Computed values

Within PBE+U, Ba$_4$Ni$_2$Ga$_2$O$_9$ (Fmmm, No. 69) is found to have a cell volume per atom of 15.5 Å³ per atom.

Within DFT-PBE, beta-SnTe is found to have a cell volume per atom of 33.2 Å³ per atom. Measurements on it find a volume of 31.55 Å³/atom (diffraction).